Computed values

Task: estimate the DFT-PBEsol result for ordered ZnS0.5Te0.5 (P3m1, no. 156).
Answer: lattice constant a 4.041 Å, lattice constant c 19.86 Å, density 5.152 g/cm³, mean distance to the nearest neighbour 2.411 Å, shortest distance from S to its first shell of neighbours 2.302 Å and longest distance from S to its first shell of neighbours 2.421 Å

Task: estimate the DFT-PBEsol result for MnFe2 (C2/m, no. 12).
Answer: lattice constant a 7.715 Å, lattice constant b 3.441 Å, lattice constant c 2.450 Å, density 8.910 g/cm³, mean distance to the nearest neighbour 2.415 Å and β of the conventional cell 107.3 °

Task: estimate the DFT-PBEsol result for ordered Ba0.5Sr0.5TiO3 (Pmm2, no. 25) (+2.25% uniaxial strain along [100]).
Answer: lattice constant a 4.021 Å, lattice constant b 7.825 Å, lattice constant c 3.945 Å, density 5.574 g/cm³, mean distance to the nearest neighbour 2.090 Å and shortest distance from Ba to its first shell of neighbours 2.786 Å

Task: estimate the DFT-PBE result for Sr2ZrNbO6 (P4/mmm) (at 8 GPa).
Answer: lattice constant a 4.054 Å, lattice constant c 8.127 Å, density 5.660 g/cm³, mean distance to the nearest neighbour 2.184 Å, shortest distance from Sr to its first shell of neighbours 2.863 Å and longest distance from Sr to its first shell of neighbours 2.877 Å

Q: What does PBE+U give for Gd2Ta2O7Cl2 (C2/m, no. 12)?
A: The lattice constant a is 15.50 Å, the lattice constant b is 3.926 Å, the lattice constant c is 6.876 Å and the β of the conventional cell is 113.9 °.

Q: What does DFT-PBE give for Cs4BiTaF12 (P-3m1, no. 164)?
A: The lattice constant a is 6.718 Å, the density is 4.482 g/cm³, the mean distance to the nearest neighbour is 2.304 Å, the shortest distance from Cs to its first shell of neighbours is 2.874 Å and the longest distance from Cs to its first shell of neighbours is 3.360 Å.

Task: estimate the DFT-PBE result for HfTiV2O8 (P2) (-0.8% biaxial strain in the (001) plane).
Answer: lattice constant a 5.387 Å, lattice constant b 5.399 Å, lattice constant c 5.596 Å, density 5.303 g/cm³, mean distance to the nearest neighbour 1.924 Å and shortest distance from V to its first shell of neighbours 1.894 Å

Task: estimate the DFT-PBE result for Nb2VPd7Ni2 (Pmmn, no. 59).
Answer: lattice constant a 5.472 Å, lattice constant b 13.37 Å and lattice constant c 4.819 Å

Task: estimate the DFT-PBEsol result for GeSi3C3Sn (P3m1, no. 156) (+3% biaxial strain in the (0001) plane).
Answer: lattice constant a 3.453 Å, lattice constant c 11.26 Å, density 4.452 g/cm³, mean distance to the nearest neighbour 1.968 Å, shortest distance from Si to its first shell of neighbours 1.880 Å and longest distance from Si to its first shell of neighbours 2.070 Å

Task: estimate the DFT-PBE result for GeSc2SeTe3 (Imm2, no. 44).
Answer: lattice constant a 5.810 Å, lattice constant b 5.888 Å, lattice constant c 11.50 Å, density 5.270 g/cm³, mean distance to the nearest neighbour 2.780 Å and shortest distance from Se to its first shell of neighbours 2.578 Å

Q: What does DFT-PBEsol give for Y3Sc4GaN8 (Pmmm) (-1% uniaxial strain along [100])?
A: The lattice constant a is 3.232 Å, the lattice constant b is 6.501 Å, the lattice constant c is 9.253 Å, the density is 5.367 g/cm³, the mean distance to the nearest neighbour is 2.260 Å and the shortest distance from N to its first shell of neighbours is 2.215 Å.

Q: What does DFT-PBEsol give for RhPt (R-3m) (+0.8% biaxial strain in the (0001) plane)?
A: The lattice constant a is 2.750 Å, the lattice constant c is 13.19 Å, the density is 17.18 g/cm³, the mean distance to the nearest neighbour is 2.712 Å, the shortest distance from Rh to its first shell of neighbours is 2.712 Å and the longest distance from Rh to its first shell of neighbours is 2.750 Å.

Task: estimate the DFT (LDA) result for Ti3Nb2N5 (R-3m, no. 166).
Answer: lattice constant a 2.991 Å, lattice constant c 37.20 Å, density 6.905 g/cm³, mean distance to the nearest neighbour 2.109 Å, shortest distance from Nb to its first shell of neighbours 2.177 Å and longest distance from Nb to its first shell of neighbours 2.178 Å

Task: estimate the DFT-PBE result for Hf2ZrC2N (P3m1, no. 156) (-1.2% biaxial strain in the (0001) plane).
Answer: lattice constant a 3.238 Å, lattice constant c 8.075 Å, density 11.01 g/cm³, mean distance to the nearest neighbour 2.283 Å, shortest distance from C to its first shell of neighbours 2.260 Å and longest distance from C to its first shell of neighbours 2.325 Å

Experiment gives LaPd2Ga3 (P6/mmm) a = 5.444, c = 4.276 Å (diffraction).
Q: What does DFT-PBEsol give for LaPd2Ga3 (P6/mmm, no. 191)?
A: The lattice constant a is 5.393 Å, the lattice constant c is 4.267 Å, the density is 8.667 g/cm³ and the mean distance to the nearest neighbour is 2.720 Å.

Task: estimate the PBE+D3(BJ) result for HfZr2TaSe8 (P2/m, no. 10) (-2.4% uniaxial strain along [001]).
Answer: lattice constant a 6.340 Å, lattice constant b 3.652 Å, lattice constant c 11.82 Å, density 7.118 g/cm³, mean distance to the nearest neighbour 2.645 Å and shortest distance from Se to its first shell of neighbours 2.609 Å

Task: estimate the DFT-PBE result for ZrSn2GeSi2N8 (Pm) (-4.5% uniaxial strain along [001]).
Answer: lattice constant a 8.394 Å, lattice constant b 3.210 Å, lattice constant c 8.084 Å, density 4.881 g/cm³, mean distance to the nearest neighbour 1.853 Å and shortest distance from Ge to its first shell of neighbours 1.839 Å

Task: estimate the DFT-PBE result for SnSi11 (Cm, no. 8) (-0.75% uniaxial strain along [001]).
Answer: lattice constant a 17.18 Å, lattice constant b 3.934 Å, lattice constant c 7.817 Å, density 2.761 g/cm³, mean distance to the nearest neighbour 2.375 Å and shortest distance from Si to its first shell of neighbours 2.344 Å

Q: What does DFT-PBEsol give for TiIrCo2Si4 (Pm, no. 6) (at 4 GPa)?
A: The lattice constant a is 5.083 Å, the lattice constant b is 3.667 Å, the lattice constant c is 5.661 Å, the density is 8.049 g/cm³, the mean distance to the nearest neighbour is 2.391 Å and the shortest distance from Ti to its first shell of neighbours is 2.486 Å.

Task: estimate the rev-vdW-DF2 result for AsCoO2S (Pmm2, no. 25) (at 4.5 GPa).
Answer: lattice constant a 3.388 Å, lattice constant b 4.108 Å, lattice constant c 4.682 Å, density 5.044 g/cm³, mean distance to the nearest neighbour 1.973 Å and mean distance from the As site to its 8 nearest neighbours 2.565 Å

Q: What does DFT-r2SCAN give for GeSi2O6 (C2, no. 5)?
A: The lattice constant a is 8.651 Å, the lattice constant b is 4.903 Å, the lattice constant c is 5.496 Å, the density is 3.203 g/cm³, the mean distance to the nearest neighbour is 1.631 Å and the β of the conventional cell is 90.57 °.

Q: What does DFT-PBEsol give for ordered Ga0.75Al0.25P (Amm2, no. 38) (-1.5% biaxial strain in the (001) plane)?
A: The lattice constant a is 3.794 Å, the lattice constant b is 7.586 Å, the lattice constant c is 11.04 Å, the density is 3.765 g/cm³, the mean distance to the nearest neighbour is 2.344 Å and the shortest distance from Al to its first shell of neighbours is 2.347 Å.

Task: estimate the DFT-PBEsol result for Ga3AlO6 (Cm) (-0.5% biaxial strain in the (001) plane).
Answer: lattice constant a 12.09 Å, lattice constant b 2.991 Å, lattice constant c 5.792 Å, density 5.426 g/cm³, mean distance to the nearest neighbour 1.854 Å and shortest distance from Ga to its first shell of neighbours 1.833 Å

Task: estimate the DFT-PBE result for BiSbS3 (C2, no. 5) (+1.2% biaxial strain in the (100) plane).
Answer: lattice constant a 10.32 Å, lattice constant b 8.330 Å, lattice constant c 7.057 Å, density 4.832 g/cm³, mean distance to the nearest neighbour 2.537 Å and shortest distance from Bi to its first shell of neighbours 2.613 Å